DFT results

With SevenNet-l3i5 (machine-learned potential), we obtain for InGa2AlO6 [Cm] (+1% uniaxial strain along [010]) an energy relative to the unstrained cell of 0.822 meV/atom and a uniaxial stress, positive in tension of 2.287 GPa.
With mBJ, we obtain for Sc3In3AlN7 [Cm] ((001) biaxial strain, ε∥ = +3%, ε⊥ = 0) an electron effective mass of 0.26 m_e.
With PET-OMat-S (machine-learned potential), we obtain for Mg14ZnAl [Amm2] a formation energy of 0.00 eV/atom.
With PET-OMAD-S (machine-learned potential), we obtain for ordered Mg0.5Cd0.5Te [R3m] a volume of 33.8 Å³/atom.
In experiments on unstrained CoFe (phase not stated), the band gap is 0 eV (metallic, no gap). Calculations on CoFe [Pm-3m] (+2% uniaxial strain along [111], other dimensions held) with rSCAN yield a calculated band gap of 0.00 eV.
With DFT-LDA, we obtain for Cr2HfZrN4 [Cmmm] a magnetic moment of 0.71 μB/atom.
Calculations on Co3Au3O8 [R32] with DFT (PBE) yield a lattice constant a of 7.844 Å, a density of 8.671 g/cm³ and a mean distance to the nearest neighbour of 1.918 Å.
As measured, unstrained Ba2ZrTiO6 (alloy, Pm-3m) has a band gap of 3.3 eV (diffuse reflectance). Calculations on Ba2ZrTiO6 [P4mm] ((001) in-plane biaxial strain of +2%) with DFT (PBE) yield a calculated band gap of 2.23 eV.
Calculations on TiVSiGe [Pmm2] (+3.6% biaxial strain in the (001) plane) with r2SCAN meta-GGA (remark: doubtful: it relaxed to a cell whose proportions differ from the given one's by over 8%) yield a volume of 14.8 Å³/atom.
With r2SCAN meta-GGA, we obtain for CoRu3Ni2Si3 [I-4m2] a density of states within about 0.2 eV of the Fermi level of 0.977 states/eV per atom, a spin polarisation near the Fermi level of -31.39 % and a largest spin moment on one atom of 1.432 μB.
With DFT (PBEsol), we obtain for half-Heusler TaFeSb [F-43m] ((001) in-plane biaxial strain of +1%) (remark: doubtful) an electron effective mass of 0.33 m_e.
Calculations on NbZrO4 [P-4m2] with DFT (PBE) yield a density of 6.165 g/cm³, a mean distance to the nearest neighbour of 2.059 Å, a lattice constant a of 3.594 Å, a lattice constant c of 5.175 Å and a mean distance from the Nb site to its 4 nearest neighbours of 2.044 Å.
Calculations on ordered Ga0.8Al0.2As [Imm2] with DFT (PBEsol) yield a formation energy of -0.33 eV/atom.
With RPBE, we obtain for In2Al2SbAs3 [Pm] an electron effective mass of 0.06 m_e.
With SCAN, we obtain for Cd3AlGaSnO8 [Cm] ((010) biaxial strain, ε∥ = +2%, ε⊥ = 0) an electron effective mass of 0.19 m_e.
With PBE+D3(BJ), we obtain for ordered AlP0.75As0.25 [Cm] (remark: doubtful: it includes the strain energy of another functional's geometry) a formation energy of -0.53 eV/atom.